{"compound": "Cu2GaAlS2Se2", "space_group": "C2", "method": "HSE06", "calculated lowest direct bandgap [eV]": 2.198}
{"compound": "Bi₂Sr₂O₂Se₃", "space_group": "C2/m", "system": "-1.5% biaxial strain in the (001) plane", "method": "HSE06", "calculated lowest direct bandgap [eV]": 1.865, "total energy per atom referenced to zero strain [meV atom⁻¹]": 3.538, "average in-plane stress (tensile positive) [GPa]": -1.486}
{"compound": "Bi₄Au₃La₃", "space_group": "I4̄3d", "system": "at 2 GPa", "method": "GGA-PBEsol", "calculated lowest direct bandgap [eV]": 0.485}
{"compound": "C₆H₃Br₃", "space_group": "C2/c", "method": "M06-2X", "calculated lowest direct bandgap [eV]": 6.924}
{"compound": "SnSrCs₂GeTe₄", "space_group": "Cm", "system": "on the lattice of Cs2SrSnGeSe4", "method": "mBJ", "calculated lowest direct bandgap [eV]": 1.251}
{"compound": "BaSiH₆", "space_group": "Fm3̄m", "method": "RS-DDH", "calculated lowest direct bandgap [eV]": 5.630}
{"compound": "Pt₃SnS₃Se₅", "space_group": "Pm", "system": "+1% biaxial strain in the (001) plane", "method": "r2SCAN+D3(BJ)", "calculated lowest direct bandgap [eV]": 0.790}
{"compound": "VKCl₆", "space_group": "F4̄3m", "system": "+2% uniaxial strain along [111], other dimensions held", "method": "HSE06", "calculated lowest direct bandgap [eV]": 2.028, "total energy per atom referenced to zero strain [meV atom⁻¹]": 0.143, "uniaxial normal stress (compression negative) [GPa]": 0.191}
{"compound": "Ga₂S₃", "space_group": "R3̄c", "method": "HSE06", "calculated lowest direct bandgap [eV]": 1.761, "observed": "Ga2S3 (α, monoclinic, Cc): optical gap = 3.44 eV"}
{"compound": "ZnBe₂SSe₂", "space_group": "Cmc2₁", "method": "GW (G0W0@r2SCAN)", "calculated lowest direct bandgap [eV]": 4.794}
{"compound": "BaLaFeSnO6", "space_group": "Pc", "system": "spins alternating (001) planes", "method": "HSE06", "calculated lowest direct bandgap [eV]": 3.389, "maximum spin magnetic moment on a single atom [μB]": 4.203}
{"compound": "MgSn5O6", "space_group": "P4mm", "system": "-1% biaxial strain in the (001) plane", "method": "HSE06@PBE", "calculated lowest direct bandgap [eV]": 1.937}
{"compound": "Al₆NP₄As", "space_group": "P3m1", "method": "M06-SX", "calculated lowest direct bandgap [eV]": 1.193, "median ħω of optical transitions [eV]": 5.898}
{"compound": "C₇H₁₆F₃NO₃S", "space_group": "P1̄", "method": "r2SCAN+D3(BJ)", "remark": "doubtful: the cell isn't fully relaxed", "calculated lowest direct bandgap [eV]": 6.774}
{"compound": "AlB₃As₄", "space_group": "R3m", "system": "+3% uniaxial strain along [1-100]", "method": "MS1", "calculated lowest direct bandgap [eV]": 0.958}
{"compound": "ZrHfSi₂O₈", "space_group": "Pm", "system": "on the lattice of HfZrTi2O8", "method": "GGA-PBEsol", "calculated lowest direct bandgap [eV]": 3.583}
{"compound": "C16H22Br6F2N2Sn", "space_group": "P-1", "method": "DD-PBE0", "calculated lowest direct bandgap [eV]": 3.986, "observed": "optical gap = 2.58 eV"}
{"compound": "RuVLiSi", "space_group": "F4̄3m", "method": "HSE06", "calculated lowest direct bandgap [eV]": 1.510, "direction-averaged hole mass mh (harmonic mean) [m_e]": 0.595}
{"compound": "AsS₂", "space_group": "C2/m", "system": "on the lattice of SbS2", "method": "rev-vdW-DF2", "calculated lowest direct bandgap [eV]": 1.182}
{"compound": "cubic perovskite TiSrO₃", "system": "-2.4% biaxial strain in the (111) plane", "method": "HSE06", "calculated lowest direct bandgap [eV]": 3.620, "observed": "unstrained TiSrO3 (Pm-3m): smallest direct gap = 3.85 eV (spectroscopic ellipsometry at room temperature)"}
{"compound": "TiCaH₆", "space_group": "R3̄m", "method": "M06-SX", "calculated lowest direct bandgap [eV]": 1.624}
{"compound": "PbGe₃O₈", "space_group": "C2/m", "system": "-0.8% uniaxial strain along [010]", "method": "HSE06@PBE", "calculated lowest direct bandgap [eV]": 2.166}
{"compound": "HfTi2S4Se2", "space_group": "P-3m1", "method": "HSEsol", "calculated lowest direct bandgap [eV]": 0.763}
{"compound": "B₂Al₃N₄P", "space_group": "I4̄m2", "method": "rMS-RPBEl", "calculated lowest direct bandgap [eV]": 1.394}